Simulation summary

orthorhombic lanthanum cobalt oxide in Imma, No. 74 / PET-OMat-S (machine-learned potential) / volume 12 Å³ per atom; vs measured: LaCoO3 (Pm-3m): volume = 11.15 Å³/atom (diffraction)
Ba3Se2Te in P-3m1 / r2SCAN / elastic constant C13 24.57 GPa / elastic constant C33 52.80 GPa / elastic constant C44 28.38 GPa / Poisson's ratio (Hill average) 0.248 / longitudinal speed of sound in a polycrystal 3.563 km/s / transverse speed of sound in a polycrystal 2.061 km/s
BaMgOS in P63mc, on the lattice of BaCdOS / HSE06 / theoretical band gap 4.3 eV
Cs2K2OI2 in I4/mmm / r2SCAN (remark: doubtful) / hole mass (harmonic mean over directions) 3.291 m_e
rhombohedral BaCuZnIn in R3m, No. 160 / r2SCAN / formation energy -0.2 eV per atom
orthorhombic aluminium tetraoxycarbide in Cmc2$_{1}$, No. 36, (001) in-plane biaxial strain of +1% / PBEsol / theoretical band gap 3.7 eV
tetragonal LiAgSO$_{4}$ in I$\bar{4}$, No. 82 / RPA@r2SCAN / formation energy -1.5 eV per atom
cubic LuNi$_{4}$In in F$\bar{4}$3m, No. 216 / r2SCAN / density 10.51 g/cm³ / mean distance to the nearest neighbour 2.577 Å / lattice constant a 6.921 Å / mean distance from the Ni site to its 6 nearest neighbours 2.447 Å; vs measured: a = 6.997 Å (MgCu4Sn type)
hexagonal Sn$_{2}$Se$_{3}$Te in P$\bar{6}$m2, No. 187 / r2SCAN+rVV10 (remark: doubtful) / density of states within about 0.4 eV of the Fermi level 0.415 states/eV per atom
orthorhombic CdPb$_{4}$S$_{5}$ in Immm, No. 71 / PET-OMAD-S (machine-learned potential) / bulk modulus 56 GPa
orthorhombic W$_{3}$VCN in Imm2, No. 44 / PBEsol / theoretical band gap 0.0 eV
hexagonal Sc$_{2}$PBi in P6$_{3}$/mmc, No. 194, (11$\bar{2}$0) plane strained biaxially by +1.5%, remaining dimensions unchanged / PET-OMAD-S (machine-learned potential) (remark: without LO-TO splitting) / highest zone-center phonon 322 cm⁻¹